Computed values

Task: estimate the r²SCAN-L result for Cd4Mg2S4TeSe [Cm, monoclinic].
Answer: formation energy per atom -0.95 eV/atom

Task: estimate the r²SCAN result for AuTlThSeS2 [Cmcm, orthorhombic] (remark: doubtful: it includes the strain energy of another functional's geometry).
Answer: formation energy per atom -1.23 eV/atom

Q: What does LDA give for Pb3Sn2Se2Te3 [C2/m] (remark: doubtful: it includes the strain energy of another functional's geometry)?
A: The formation energy per atom is -0.42 eV/atom.

Task: estimate the rev-vdW-DF2 result for a freestanding sheet of GeBiSbTe4 [Pm, monoclinic] (1L).
Answer: formation energy per atom -0.09 eV/atom

Q: What does SevenNet-0 (machine-learned potential) give for TlF [Pmmn, orthorhombic] (remark: doubtful: it relaxed to a cell whose proportions differ from the given one's by over 8%)?
A: The formation energy per atom is -1.71 eV/atom.
Experimentally, TlF (Pbcm) has a formation enthalpy of -325 kJ/mol, or -1.68 eV/atom (298 K).

Q: What does HSE give for Cd2ZnHg3S5Te [P1]?
A: The formation energy per atom is -0.48 eV/atom.

Task: estimate the GGA-PBEsol result for Lu3In3Te5Se [Cm] (remark: doubtful: it relaxed to a cell whose proportions differ from the given one's by over 8%).
Answer: formation energy per atom -0.91 eV/atom

Q: What does HSE give for In2Pd4SnSbBi2 [Cm, monoclinic]?
A: The formation energy per atom is -0.47 eV/atom.

Q: What does r²SCAN+SOC give for Au2In3Sb [P-4m2]?
A: The formation energy per atom is -0.22 eV/atom.

Task: estimate the MACE-MPA-0 (machine-learned potential) result for Ti3NbFe2 [P4/mmm].
Answer: formation energy per atom -0.25 eV/atom

Task: estimate the r²SCAN+SOC result for InCu2Hf [Fm-3m, cubic] (remark: doubtful: it includes the strain energy of another functional's geometry).
Answer: formation energy per atom -0.21 eV/atom

Q: What does GGA-PBEsol give for Mo2ZrHfO10 [P-1, triclinic] (remark: doubtful: it relaxed to a cell whose proportions differ from the given one's by over 8%)?
A: The formation energy per atom is -2.56 eV/atom.

Task: estimate the r²SCAN result for ordered Ba0.5Sr0.5F [R-3m, rhombohedral].
Answer: formation energy per atom -3.10 eV/atom

Q: What does HSE give for ordered WGe0.5Si1.5 [P21/m, monoclinic] (remark: doubtful: it includes the strain energy of another functional's geometry)?
A: The formation energy per atom is -0.25 eV/atom.

Task: estimate the r²SCAN+rVV10 result for Ge2TeSe2S4 [C2/m, monoclinic].
Answer: formation energy per atom -0.15 eV/atom

Q: What does rMS-RPBEl give for C15 Co2La [Fd-3m, cubic] (remark: doubtful: it includes the strain energy of another functional's geometry)?
A: The formation energy per atom is -0.02 eV/atom.

Q: What does GGA-PBEsol give for Bi3AgO4Br2 [Amm2, orthorhombic]?
A: The formation energy per atom is -1.07 eV/atom.

Q: What does LDA give for AlSc2Ca2Se6 [C2/m, monoclinic]?
A: The formation energy per atom is -1.66 eV/atom.

Q: What does PET-OMat-S (machine-learned potential) give for Cu8Si [I4/mmm]?
A: The formation energy per atom is -0.03 eV/atom.

Task: estimate the TM result for Pt4CaGe2 [P42/mnm, tetragonal] (remark: doubtful: it includes the strain energy of another functional's geometry).
Answer: formation energy per atom -0.67 eV/atom

Q: What does r²SCAN+rVV10+SOC give for ZnCuBa4 [P4/mmm, tetragonal] (remark: doubtful: it includes the strain energy of another functional's geometry)?
A: The formation energy per atom is -0.04 eV/atom.

Q: What does GGA-PBEsol give for Ni2Cu4SiGeO10 [Cm, monoclinic] (remark: doubtful)?
A: The formation energy per atom is -1.10 eV/atom.

Q: What does r²SCAN give for Li3In2 [R-3m] (remark: doubtful: it includes the strain energy of another functional's geometry)?
A: The formation energy per atom is -0.38 eV/atom.
Measurements on it find a formation enthalpy of -130.5 kJ/mol (298 K, solution calorimetry in liquid tin).

Q: What does GGA-PBEsol give for Ge2Si5C [Cm]?
A: The formation energy per atom is 0.28 eV/atom.